compound & space group & system & lab value & theory & remark & result \\
\hline
Ca₁₃Cd₄O₁₇ & No. 123 & - & - & LAK & - & density 4.14 g/cm³ \\
As₃Cs₅O₁₀ & No. 92 & - & - & r²SCAN & - & calculated electronic band gap 4.2 eV \\
In23MoSe30S6 & Cm & (110) surface & - & r2SCAN+rVV10 & - & surface energy per unit area 0.6 J m⁻² \\
potassium metagallate & No. 61 & - & volume = 15.07 Å³/atom (diffraction) & HSE & - & volume 15 Å3/atom \\
Ba₃Ca₄Cl₂H₁₂ & No. 174 & (101̄1)-oriented surface & - & r²SCAN & - & surface energy per unit area 0.5 J m⁻² \\
GaLiO₁₃Sn₂Ta₂Zr & No. 20 & Hᵢ center & - & r2SCAN, against HSE06's band edges & - & donor transition level below the conduction band minimum 0.67 eV; deepest defect energy level (above the VBM or below the CBM, whichever is closer) 0.67 eV; acceptor CTL w.r.t. VBM 4.14 eV; formation energy of H_i⁺ at the VBM relative to H₂ gas -2.55 eV \\
Cr₂Te₄Zr & No. 164 & - & - & r2SCAN+rVV10 & - & density 6.64 g/cm³; decomposition energy ΔE_d (compound minus competing phases) 84 meV atom⁻¹; energy of cohesion 3.95 eV per atom; density of states at the Fermi level 0.30 per eV per atom \\
Ni19FeO20 & P-1 & - & - & r2SCAN+U & - & calculated electronic band gap 2.0 eV \\
Re₅WZr₃ & No. 148 & - & - & r²SCAN & - & total magnetic moment per atom 0.0 μ_B/atom \\
SnSr & No. 63 & - & density = 5.02 g/cm³ (CrB type, X-ray diffraction) & r²SCAN & - & density 4.91 g/cm³; decomposition energy ΔE_d (compound minus competing phases) -77 meV atom⁻¹; energy of cohesion 3.32 eV per atom; density of states at the Fermi level 0.37 per eV per atom \\
wurtzite magnesium telluride & - & - & - & G0W0 from r2SCAN (with r2SCAN's spin-orbit coupling added) & - & calculated minimum direct band gap (G0W0+SOC) 3.88 eV; calculated difference between the direct and fundamental band gaps (G0W0+SOC) 0.00 eV \\
BeHgTe₂ & No. 33 & - & - & r2SCAN+rVV10 & - & density 6.97 g/cm³; energy of cohesion 2.71 eV per atom \\
AsBr₄S₄Sb₃ & No. 1 & - & - & r2SCAN+rVV10 & - & density 4.61 g/cm³; decomposition energy ΔE_d (compound minus competing phases) 5 meV atom⁻¹; energy of cohesion 2.92 eV per atom \\
Rb2MoS4 & Pnma & - & - & the study of doping limits (r2SCAN+rVV10, against HSE06's band edges) & - & n-type doping limit below the CBM -1.15 eV \\
AgCu₂S₂TaTe₂ & No. 3 & - & - & r²SCAN & - & formation enthalpy -0.5 eV per atom \\
Cu₁₂Ga₃Ni & No. 194 & (101̄0)-oriented surface, slab: large & - & RPBE & - & adsorption energy of atomic hydrogen at the GGA-RPBE level -0.10 eV; adsorption energy of CH₃ calculated with the RPBE functional 1.15 eV; RPBE adsorption energy difference ΔE_H − ΔE_CH₃ -1.24 eV \\
LuNb₃O₆ & No. 189 & V(O)⁰ center & - & r2SCAN with the RPA's correction & - & RPA-corrected E_f(V_X) for the most electronegative element X 5.96 eV \\
GeSiV & No. 153 & - & - & r²SCAN & the magnetic order is undecided & total magnetic moment per atom 0.1 μ_B/atom \\
AlC₄NSi₄ & No. 36 & (010)-oriented surface & - & the study of adsorption in HSE06 (starting from r2SCAN's structures) & - & energy of oxygen adsorption with the Heyd–Scuseria–Ernzerhof (HSE06) functional 0.31 eV; energy of sulfur adsorption with the Heyd–Scuseria–Ernzerhof (HSE06) functional -0.93 eV; E_ads(O) − E_ads(S) (HSE06) 1.24 eV \\
As₃₂Mg₁₅NiSi₁₆ & No. 3 & (102)-oriented surface & - & r²SCAN & may be polar & surface energy per unit area 0.9 J m⁻² \\
Ba₄La₈O₂₀SnZn₃ & No. 3 & - & - & r2SCAN+U & - & density 6.68 g/cm³; decomposition energy ΔE_d (compound minus competing phases) 61 meV atom⁻¹ \\
Hf2Zr4Pb2SnC4 & P-6m2 & - & - & r²SCAN & - & volume 18 Å3/atom \\
magnesium dichromate & No. 205 & - & - & r²SCAN & - & G 23 GPa; E-modulus 58 GPa \\
Cu6SnWS8 & P-4m2 & - & - & the study of doping limits (r2SCAN, against HSE06's band edges) & - & n-type doping limit below the CBM -0.07 eV; p-type doping limit above the VBM 0.16 eV \\